DFT results

DFT-LDA gives ordered Mg0.125Cd0.5Zn0.375O (Pm, No. 6) (uniaxial strain ε = -2.4% along [001]) a volume of 13.2 Å³/atom.
In experiments on WN (P-6m2), the volume is 10.23 Å³/atom (diffraction). GGA-PBEsol gives δ-WN (P-6m2) a volume of 10.1 Å³/atom.
rev-vdW-DF2 gives Bi2SiWO8 (Pm, No. 6) a volume of 15.2 Å³/atom.
MACE-MPA-0 (machine-learned potential) predicts that CrNb3CN2 (I4mm, No. 107) (P = 6 GPa) has a volume of 11.3 Å³/atom.
PET-OMAD-S (machine-learned potential) gives Al2Ti4CN (P-3m1, No. 164) a volume of 13.2 Å³/atom.
MACE-MPA-0 (machine-learned potential) gives ordered PbSe0.5Te0.5 (P-4m2, No. 115) a volume of 44.4 Å³/atom.
optB88-vdW gives CuLi2Cl3 (P-3m1, No. 164) a volume of 17.1 Å³/atom.
MACE-MPA-0 (machine-learned potential) gives ordered NiGe0.5Si0.5 (P21/m, No. 11) a volume of 12.9 Å³/atom.